Computed values

* Ca2Zr3S8 (space group R-3m): PBEsol mean atomic volume 23.6 Å^3/atom
* TiWB₄ (space group Immm): r²SCAN mean atomic volume 8.6 Å^3/atom
* PrZrN2 (space group R-3m): r²SCAN mean atomic volume 14.4 Å^3/atom
* Ac₂RhSiAs (space group P4/nmm): r²SCAN mean atomic volume 27.7 Å^3/atom
* potassium iodide (space group Fm3̄m): r²SCAN+rVV10 mean atomic volume 43.0 Å^3/atom [expt.: volume = 44.09 Å³/atom (diffraction)]
* BaNiN (space group Pbcm): r²SCAN mean atomic volume 20.2 Å^3/atom [expt.: BaNiN (Pnma): volume = 19.89 Å³/atom (diffraction)]
* ZrMnAs (space group P-62m): r²SCAN mean atomic volume 16.7 Å^3/atom
* TiMoRu₂As₂ (space group P2₁/m): r²SCAN mean atomic volume 14.8 Å^3/atom
* Tl₂CuRhCl₆ (space group I4/m): r²SCAN+rVV10 mean atomic volume 22.3 Å^3/atom
* Li₂Ca₃S₄ (space group R3̄m): r²SCAN mean atomic volume 20.5 Å^3/atom
* rubidium hydrosulfide (space group P2₁/m): r²SCAN+rVV10 mean atomic volume 25.6 Å^3/atom
* Ge₉As (space group R3m): r²SCAN+rVV10 mean atomic volume 23.1 Å^3/atom
* TmGaO₃ (space group P3̄c1): r²SCAN mean atomic volume 11.8 Å^3/atom
* potassium iodate (space group R3c): r²SCAN mean atomic volume 17.7 Å^3/atom [expt.: KIO3 (P1): volume = 17.76 Å³/atom (diffraction)]
* Ti₈N₅ (space group P4̄m2): r²SCAN mean atomic volume 11.5 Å^3/atom
* RbTa₂AsS₂ (space group P6₃/mmc): r²SCAN+rVV10 mean atomic volume 19.5 Å^3/atom
* LaAlN₂ (space group P2₁/c): r²SCAN+rVV10 mean atomic volume 14.6 Å^3/atom
* pyrochlore neodymium dititanate: r²SCAN mean atomic volume 12.5 Å^3/atom [expt.: Nd2Ti2O7 (P21): volume = 12.26 Å³/atom (293 K, diffraction)]
* Re53Sn (space group R32): PBEsol mean atomic volume 14.6 Å^3/atom
* La₆Y₃Ni₆H (space group R3̄), treated as non-magnetic: r²SCAN mean atomic volume 23.2 Å^3/atom
* BaPt₂ (space group P6/mmm): PBE mean atomic volume 26.4 Å^3/atom
* LiCuTa₂S₄ (space group R3̄m): BEEF-vdW mean atomic volume 17.0 Å^3/atom
* CsRh₂Ge₂ (space group I4/mmm): r²SCAN mean atomic volume 25.2 Å^3/atom
* RaPd₃ (space group R3̄m): r²SCAN mean atomic volume 21.2 Å^3/atom
* RuIr₂ (space group P6₃/mmc): r²SCAN mean atomic volume 14.0 Å^3/atom
* K₂MgTe₂ (space group Ibam): r²SCAN+rVV10 mean atomic volume 37.0 Å^3/atom
* Sm2Bi4O9 (space group Ibam), no spin: r²SCAN mean atomic volume 17.4 Å^3/atom
* TlLaTe₂ (space group R3̄m): r²SCAN+rVV10 mean atomic volume 37.5 Å^3/atom
* TmScS₃ (space group R3̄): r²SCAN mean atomic volume 22.6 Å^3/atom
* BiOBr₂ (space group I4/mmm): r²SCAN+rVV10 mean atomic volume 27.5 Å^3/atom
* Ag₃RhBr₆ (space group P2₁/c): r²SCAN mean atomic volume 24.7 Å^3/atom
* fluorite-type BaBr2 (space group Fm-3m): r²SCAN+rVV10 mean atomic volume 37.5 Å^3/atom [expt.: BaBr2 (Pnma): volume = 33.90 Å³/atom (diffraction)]